DFT results

With PET-MAD-S 1.6+D3(BJ) (machine-learned potential), we obtain for the barium tin titanium oxide Ba₃Sn₂TiO₉ in P4/mmm (biaxial ε∥ = +1.6%, (100) plane) a strain energy of 7.147 meV/atom and an avg. in-plane stress (+ = tension) of 5.070 GPa.
With DFT (r2SCAN), we obtain for ordered Mg₀.₃₇₅Zn₀.₆₂₅Te in Pm a hole effective mass mh* harmonically averaged over directions of 0.414 m_0.
Calculations on CoZnO2 in P3m1 (no spin) with PBE+U yield an electronic density of states near the Fermi level (within about 0.4 eV) of 0.391 states/eV per atom and an E − E(FM start) of 2550 meV per Co atom.
Calculations on the hafnium titanium niobium nitride HfTiNbN₃ in Imm2 with DFT (PBEsol) yield an electronic density of states near the Fermi level (within about 0.2 eV) of 0.363 states/eV per atom.
Calculations on VNbCB in R3m (cell parameters taken from VNbCN) with DFT-LDA yield a mean magnitude of the group velocity on the Fermi surface of 4.012 10⁵ m/s.
With DFT (PBE), we obtain for GaY₂BN₄ in P3m1 a hole effective mass mh* harmonically averaged over directions of 1.816 m_0.
With DFT (PBEsol), we obtain for ordered Na₀.₅Li₀.₅NbO₃ in R3 (biaxial ε∥ = -2%, (0001) plane) a hole effective mass mh* harmonically averaged over directions of 2.366 m_0, a strain energy of 6.674 meV/atom and an avg. in-plane stress (+ = tension) of -4.515 GPa.
With DFT (PBE), we obtain for Ni2GaSb in Pmn21 (+2.4% uniaxial strain along [001]) an electronic density of states near the Fermi level (within about 0.2 eV) of 0.342 states/eV per atom.
With DFT (PBE), we obtain for Ti2NbTa2C5 in Imm2 an E_form of -0.78 eV atom⁻¹.
Experiment gives SiC (3C, F-43m) at ambient pressure a smallest direct gap of 5.8 eV (X5v-X1c critical point transition, assigned with band calculation, reflectivity). With HSE06@PBE, we obtain for 4H-SiC (at 9 GPa) a calculated Eg^dir of 4.468 eV.
Calculations on Pb2ZrTiO6 in Pmm2 (-1% uniaxial strain along [001]) with DFT (PBE) yield a calculated Eg^dir of 2.377 eV.
In experiments on unstrained FePt (P4/mmm), the net moment is 1.7 μB/atom. Calculations on L10 FePt in P4/mmm (biaxial ε∥ = -1.6%, (001) plane) with DFT-LDA yield a net spin moment of 1.56 Bohr magnetons per atom.
With r2SCAN+rVV10, we obtain for ZnHgI4 in P-4m2 a volume per atom of 37.9 Å³ per atom.
With LAK, we obtain for the strontium tin hafnium oxide SrSnHf₂O₆ in P4/mmm (remark: doubtful: it includes the strain energy of another functional's geometry) an E_form of -3.21 eV atom⁻¹.
Calculations on In₃Ga₃As₅Sb in Pm with DFT (PBE) yield a lowest q = 0 optical phonon frequency ν_opt (minus sign if imaginary) of 39.94 cm-1.
Calculations on GeSi4C5 in P3m1 with GFN1-xTB (tight binding) yield a volume per atom of 11.5 Å³ per atom.
Calculations on ordered Sr₀.₅Ca₀.₅SnO₃ in P4/mmm with DFT (PBE) (remark: without LO-TO splitting) yield a highest optical phonon frequency at Γ of 757 cm-1.
With r2SCAN+D3(BJ), we obtain for ordered Ba₀.₅Ca₀.₅BiSb in Cm (remark: doubtful: it includes the strain energy of another functional's geometry) an E_form of -0.61 eV atom⁻¹.
With DFT (PBEsol), we obtain for the aluminum niobium oxide AlNbO₄ in P4̄m2 (remark: doubtful) a me* of 0.70 m_0.
Calculations on intermetallic YBi₂ in Cmce with PET-MAD-S 1.6 (machine-learned potential) (remark: without LO-TO splitting) yield a highest optical phonon frequency at Γ of 135 cm-1.
Calculations on intermetallic Mn₂IrCu in Pmmm (uniaxial strain ∥ [100]: -1.2%) with PET-OMat-S (machine-learned potential) yield a strain energy of 1.194 meV/atom and a uniaxial normal stress (compression negative) of -2.527 GPa.
With MACE-MPA-0+D3(BJ) (machine-learned potential), we obtain for Cu₈O₃S in P4̄2m (uniaxial strain ∥ [110]: +1%) (remark: doubtful: it relaxed to a cell whose proportions differ from the given one's by over 8%) a volume per atom of 13.9 Å³ per atom.
With DFT (PBE), we obtain for ordered Sn₀.₁₂₅Ge₀.₆₂₅Si₀.₂₅ in R3m an a of 4.102 Å, a unit-cell edge length c of 40.18 Å, a ρ_calc of 4.578 g/cm3, an avg. NN distance rNN of 2.469 Å, a minimum distance from Ge to its nearest neighbors of 2.487 Å and a maximum first-shell Ge–neighbour separation r_max of 2.679 Å.
Calculations on the iron nickel boride Fe₂NiB₃ in Cmcm (biaxial ε∥ = -4.5%, (001) plane) with DFT (r2SCAN) yield an electronic density of states near the Fermi level (within about 0.4 eV) of 0.381 states/eV per atom, a spin polarization near the Fermi level of -7.46 % and a max. atomic spin moment ms of 0.841 μB.
Calculations on the lead tin chloride PbSnCl₄ in R3̄m ((112̄0)-plane biaxial strain: -3.6%, cell clamped out of plane) with PBE0@PBE yield a calculated energy band gap of 4.44 eV.
As measured, ZrN (Fm-3m) has a formation enthalpy of -87 kcal/mol (298 K). With PW91, we obtain for rock-salt ZrN in Fm3̄m an E_form of -1.81 eV atom⁻¹.
With SevenNet-l3i5 (machine-learned potential), we obtain for a freestanding sheet of SnBrI an average in-plane Young's modulus Y2D of 13.22 N/m.
Calculations on V5Si3 in P63/mcm with RPBE yield a net spin moment of 0.14 Bohr magnetons per atom.
With DFT (r2SCAN), we obtain for ordered PtGe₀.₂₅Si₀.₇₅ in Pm (biaxial ε∥ = -1.2%, (100) plane) a volume per atom of 15.3 Å³ per atom.
With DFT (PBE), we obtain for ordered NiGe₀.₂₅Si₀.₇₅ in Pm a ρ_calc of 6.452 g/cm3, an avg. NN distance rNN of 2.303 Å, an a of 5.246 Å, a cell length b of 3.378 Å, a unit-cell edge length c of 5.688 Å and a β (conventional cell) of 90.05 °.
With DFT (PBEsol), we obtain for IrAl3 in P-6m2 an electronic density of states near the Fermi level (within about 0.2 eV) of 0.400 states/eV per atom.
In the lab, La (Fm-3m) shows a = 5.29 Å (fcc, powder, 298 K, minority phase in V-Fe-Ti-Cr-La alloy, 5 at% La, XRD Rietveld refinement) and a density of 6.19 g/cm³ (ccp, 298 K). With DFT (PBE), we obtain for fcc La in Fm3̄m an a of 5.279 Å, a ρ_calc of 6.271 g/cm3 and an avg. NN distance rNN of 3.733 Å.